First-principles data

Q: What does LDA give for ordered Ta0.5Nb0.5P in Imm2?
A: The lowest zone-center optical phonon frequency (negative if imaginary) is 163.8 1/cm.

Task: estimate the PET-MAD-S 1.6 (machine-learned potential) result for NaSr2SiI in P4mm (shear strain of +4.5% between the [100] and [001] directions).
Answer: lowest zone-center optical phonon frequency (negative if imaginary) 42.50 1/cm

Task: estimate the r2SCAN result for Sc3InAlN5 in Cm (on the lattice of Sc3GaAlN5).
Answer: lowest zone-center optical phonon frequency (negative if imaginary) 150.5 1/cm, ⟨ε_∞⟩ 7.857 and polarization-averaged long-wavelength refractive index 2.803

Q: What does MACE-MPA-0 (machine-learned potential) give for AuCu3Sn4 in C2/m?
A: The lowest zone-center optical phonon frequency (negative if imaginary) is 45.98 1/cm.

Task: estimate the PBEsol result for Au5Sb in R32.
Answer: lowest zone-center optical phonon frequency (negative if imaginary) 31.61 1/cm

Task: estimate the PET-OMAD-S (machine-learned potential) result for a sheet of MoSe2.
Answer: lowest zone-center optical phonon frequency (negative if imaginary) 162.1 1/cm

Task: estimate the r2SCAN result for SrIn2P2 in P6_3/mmc.
Answer: lowest zone-center optical phonon frequency (negative if imaginary) 37.07 1/cm

Q: What does PBEsol give for thallium tetrafluoroaluminate in P4/mmm?
A: The lowest zone-center optical phonon frequency (negative if imaginary) is 10.14 1/cm and the ⟨ε_∞⟩ is 2.828.

Task: estimate the GFN1-xTB (tight binding) result for Ge3C in P-4m2.
Answer: lowest zone-center optical phonon frequency (negative if imaginary) 46.53 1/cm

When unstrained CaF2 (fluorite, Fm-3m) is measured, the electronic permittivity is 2.05 (300 K, FT-IR reflectivity and transmittance with Lorentz fit).
Q: What does PBEsol give for calcium fluoride in Fm-3m (+1% strain applied along the [001] axis)?
A: The lowest zone-center optical phonon frequency (negative if imaginary) is 250.2 1/cm and the ⟨ε_∞⟩ is 2.310.

Task: estimate the MACE-MPA-0 (machine-learned potential) result for MnB2 in P6/mmm (-3.6% biaxial strain in the (11-20) plane) (remark: not the ground state).
Answer: lowest zone-center optical phonon frequency (negative if imaginary) 391.1 1/cm

Q: What does PBEsol give for Cs4SeS4 in P-43m (+4.5% biaxial strain in the (111) plane, other dimensions held)?
A: The lowest zone-center optical phonon frequency (negative if imaginary) is 23.58 1/cm, the ⟨ε_∞⟩ is 4.096 and the polarization-averaged long-wavelength refractive index is 2.024.

Q: What does MACE-MPA-0 (machine-learned potential) give for Mg4VN4 in P-43m?
A: The lowest zone-center optical phonon frequency (negative if imaginary) is 171.2 1/cm.

Q: What does PBE give for Co2NiSi6 in I4/mmm (ε = +2% along [100], all other strain components zero)?
A: The lowest zone-center optical phonon frequency (negative if imaginary) is 132.8 1/cm.

Task: estimate the LDA result for Sc3LaC in Pm-3m.
Answer: lowest zone-center optical phonon frequency (negative if imaginary) 86.28 1/cm

Q: What does PBEsol give for CaCO3 in R-3c (at 5 GPa)?
A: The lowest zone-center optical phonon frequency (negative if imaginary) is 57.88 1/cm.